Computed values

[r²SCAN] Zn₃BiPAs₂ (P6̄m2, #187): crystal density = 5.228 g/cm³, nearest-neighbor distance averaged over all atoms = 2.469 angstrom, unit cell dimension a = 4.514 angstrom, lattice constant c = 10.55 angstrom, average Zn-site bond length (first coordination sphere) = 2.559 angstrom
[PET-MAD-S 1.6 (machine-learned potential)] Zn₂GeSiN₄ (Pc, #7), -1.5% equibiaxial strain in (010): mean atomic volume = 10.6 Å3/atom
[PET-OMAD-S+D3(BJ) (machine-learned potential)] Zn₆S₂Se₃Te (P3m1, #156) (remark: without LO-TO splitting): highest-frequency Γ mode without LO–TO splitting = 337 cm⁻¹
[PBE] PbGeSi4N8 (Pm): Pb-site bond length averaged over the 4 nearest neighbours = 2.101 angstrom
[PBE+D3(BJ)] WMoSe₂Te₂ (P3m1, #156), -1.5% equibiaxial strain in (0001) (remark: doubtful: the k-points may have missed a band edge, or a crossing of bands): conduction-band effective mass = 0.43 m_e
[PBE] BiSbCr₂O₆ (R3, #146): total magnetic moment per atom = 0.60 Bohr magnetons per atom
[PBE] aluminum vanadate (AlVO₄) (P4̄2₁m, #113): hole effective mass mh* harmonically averaged over directions = 2.544 m_e
[PBEsol] lithium hydroxide (LiOH) (R3m, #160), -4.5% [0001] uniaxial strain: lowest zone-centre optic mode frequency (negative when imaginary) = 363.5 cm⁻¹, ⟨ε∞⟩ = 2.663
[GW (G0W0@PBE)] stishovite (SiO2) (P42/mnm), +1.2% shear strain between [100] and [001]: calculated bandgap = 8.52 eV [lab value: unstrained SiO2 (P42/mnm): optical gap = 8.75 eV (single crystal, 290 K, optical absorption threshold)]
[PBEsol] KLaZr₂Se₆ (P4/mmm, #123), at p = 4.5 GPa: mean atomic volume = 25.9 Å3/atom
[PBE] HfWSe5 (I4mm): crystal density = 4.415 g/cm³, nearest-neighbor distance averaged over all atoms = 2.421 angstrom, unit cell dimension a = 6.844 angstrom, lattice constant c = 12.16 angstrom, Se-site bond length averaged over the 2 nearest neighbours = 2.483 angstrom
[RPBE] In₅AgTe₃ (P6̄2m, #189): calculated bandgap = 0.00 eV